Computed values

Formula; Symmetry; Functional; Result; observed
BeSnAsP; Cc; hybrid DFT (HSE06); "calculated least direct gap 1.53 eV; calculated band gap with spin-orbit coupling 1.32 eV"; -
U(C₂O₄)₂·2H₂O; C2/c, No. 15; hybrid DFT (HSE06); calculated least direct gap 3.17 eV; -
MgIn2GeN4; I-42m; hybrid DFT (HSE06); calculated least direct gap 1.87 eV; -
Cu₂GeSe₃; Cc, No. 9; hybrid DFT (HSE06); calculated least direct gap 0.46 eV; band gap 0.81 eV (300 K, optical absorption edge)
Si6O11(C4H10N2)(OH)2; C2/c; hybrid DFT (HSE06); "calculated least direct gap 5.40 eV; density 1.76 g/cm³; energy above competing phases 48 meV/atom"; -
GaScN₂; Pna2₁, No. 33; hybrid DFT (HSE06); "calculated least direct gap 4.57 eV; density 4.65 g/cm³; energy above competing phases 186 meV/atom"; -
HfTiO4; P21212; hybrid DFT (HSE06); calculated least direct gap 4.34 eV; -
Sn₂O₃; P2₁/c, No. 14; hybrid DFT (HSE06); calculated least direct gap 2.62 eV; -